{"formula": "Li2MnCl4", "sg": "Fd-3m, #227", "case": "double counting: following, kelvin: 600", "xc": "PBEsol+DMFT at 600 K", "magnetic-ion contribution to the states at the poorer edge of the DMFT gap (0 if there is no gap or a wide band sets it) [%]": 48, "DMFT average long-lived local moment per Mn atom [μB]": 4.9}
{"formula": "CoF3", "sg": "I4/mcm, #140", "xc": "r2SCAN+U", "largest atom-resolved magnetic moment [μB]": 3.09, "magnetisation μ_0M [T]": 0.00, "FM stabilisation energy against the most favourable competing order [meV per magnetic atom]": -212.3, "experiment": "CoF3 (rhombohedral VF3 type, R-3c): ordered moment 4.4 μB (for Co, neutron diffraction)"}
{"formula": "BiSCl", "sg": "P2_1/m, #11", "xc": "r2SCAN+rVV10", "calculated bandgap energy [eV]": 2.07, "experiment": "BiSCl (Pnma): band gap 1.9 eV (powder)"}
{"formula": "UOSe", "sg": "P4/nmm, #129", "xc": "r2SCAN", "ρ [g/cm³]": 10.22, "energy of cohesion [eV atom⁻¹]": 6.30, "N(E_F) [per eV per atom]": 0.146, "experiment": "density 10.4 g/cm³ (tetragonal)"}